First-principles data

DFT (PBEsol) run on orthorhombic Nb3WO8 (Cmmm), (100) plane strained biaxially by -0.75% finished: volume = 11.3 Å3/atom
Tersoff (force field) run on tetragonal silicon carbide (I-4m2), (001) plane strained biaxially by +2% finished: volume = 10.9 Å3/atom [measured: unstrained SiC (51-layer polytype, R3m): volume 10.34 Å³/atom (diffraction)]
DFT (PBE) run on monoclinic InGaAl2N4 (Cm) finished: volume = 12.3 Å3/atom
WC run on LuSc2N3 (Immm), +0.8% uniaxial strain along [001] finished: volume = 11.9 Å3/atom
DFT (PBEsol) run on hexagonal ReB2 (P63/mmc) finished: volume = 9.0 Å3/atom [measured: volume 9.08 Å³/atom (diffraction)]
MACE-MPA-0+D3(BJ) (machine-learned potential) run on β-gallium oxide (C2/m) finished: volume = 10.7 Å3/atom [measured: volume 10.44 Å³/atom (273 K, diffraction)]
DFT (r2SCAN) run on tetragonal In4PSb3 (P-4m2) finished: volume = 32.7 Å3/atom
DFT (PBEsol) run on rhombohedral LiScS2 (R-3m), (0001) plane strained biaxially by -1% finished: volume = 17.0 Å3/atom